Simulation summary

Crystal, Space group, Functional, Remark, Ratio of bulk to shear moduli (K/G), Longitudinal sound velocity v_L [km/s], v_t [km/s], Debye sound velocity v_D [km/s], Debye temperature [K], Minimal lattice thermal conductivity (k_min) [W/(m·K)], measured
praseodymium cuprate (Pr₂CuO₄), Cmce, DFT-r2SCAN, -, 2.17, 5.60, 2.99, 3.34, 420, 1.1, "Pr2CuO4 (I4/mmm): Debye temperature = 361 K (single crystal, calorimetric, small-mass calorimetry)"
SrRu₄As₁₂ skutterudite, -, DFT-r2SCAN, "metallic, and in good metals electrons carry most of the heat", 1.69, 5.65, 3.25, 3.61, 407, 0.97, -
Co1 Mg1 P1, P4/nmm, DFT-r2SCAN, "metallic, and in good metals electrons carry most of the heat", 1.57, 6.86, 4.03, 4.46, 554, 1.4, -
Hf1 In3 Ni1 Rh2 Zr2, Amm2, DFT-r2SCAN, "metallic, and in good metals electrons carry most of the heat", 2.43, 4.80, 2.48, 2.77, 313, 0.78, -
Ag1 In1 La1, P6̄2m, DFT-r2SCAN, "metallic, and in good metals electrons carry most of the heat", 2.29, 3.63, 1.91, 2.13, 215, 0.47, -
As2 Fe1 Ti3, P4̄m2, DFT-r2SCAN, "metallic, and in good metals electrons carry most of the heat", 2.44, 5.91, 3.04, 3.41, 410, 1.1, -
Ge2 In1 Na1 O6, C2/c, DFT-r2SCAN, -, 2.00, 5.34, 2.93, 3.26, 418, 1.2, -
As5 N2 Sr12, C2/m, r²SCAN+rVV10, "metallic, and in good metals electrons carry most of the heat", 2.19, 3.90, 2.08, 2.32, 216, 0.44, -
Cu1 Pd4 Se8, F4̄3m, DFT-r2SCAN, "metallic, and in good metals electrons carry most of the heat", 2.78, 3.66, 1.81, 2.03, 216, 0.52, -
Cr1 F6 Y1, Fm3̄m, r²SCAN+U, -, 2.37, 6.93, 3.60, 4.03, 467, 1.2, -
EuHg3, P63/mmc, DFT-r2SCAN, "metallic, and in good metals electrons carry most of the heat", 3.22, 2.22, 1.04, 1.17, 118, 0.27, -
orthorhombic perovskite sodium magnesium hydride, -, DFT-r2SCAN, -, 1.31, 7.33, 4.51, 4.97, 666, 1.8, -